Computed values

compound; symmetry; case; measured; method; remark; result
TaMo; #65; -; -; DFT (PBE); -; cell volume per atom 17.0 A^3/atom
wurtzite zinc monosulfide; #186; (10-10)-plane biaxial strain: -1%; unstrained ZnS (P63mc): volume = 19.81 Å³/atom (diffraction); revPBE+D3; -; cell volume per atom 19.5 A^3/atom
GaS; -; sheet; -; rSCAN; -; frequency of the lowest Γ-point optical mode (negative values denote imaginary frequencies) 73.25 cm^-1
AuBiOSe; #160; -; -; MACE-MPA-0 (machine-learned potential); -; "C11 76.61 GPa; C12 83.50 GPa; C13 23.04 GPa; C33 27.10 GPa; C44 2.03 GPa"
ordered Cd0.5Zn0.5Te; #156; -; -; SCAN; -; theoretical bandgap 1.13 eV
Pb2HfNbS6; #25; -; -; DFT (PBE); doubtful; density of states within about 0.2 eV of the Fermi energy 0.259 states/eV per atom
ordered In0.4Ga0.4Al0.2P; #8; -; -; DFT (PBEsol); -; mh* (harmonic average over directions) 0.216 mₑ
ordered Sc0.75Al0.25N; #65; under uniaxial strain of +2% in the [001] direction; -; r2SCAN meta-GGA; -; frequency of the lowest Γ-point optical mode (negative values denote imaginary frequencies) 162.2 cm^-1
ordered Ge0.75Si0.25; #187; under uniaxial strain of +2% in the [0001] direction; -; PET-OMAD-S (machine-learned potential); without LO-TO splitting; highest optical phonon frequency at Γ 427 cm^-1
LuScMn2O6; P-3m1; -; -; DFT (PBE); -; magnetic moment per atom 0.79 μB/atom
CdGePb2O4; #107; -; -; r2SCAN meta-GGA; -; mh* (harmonic average over directions) 2.275 mₑ
MoSeTe; -; two-dimensional structure, in-plane strain: +1.2%, biaxial; -; DFT (PBEsol); doubtful; EA 4.29 eV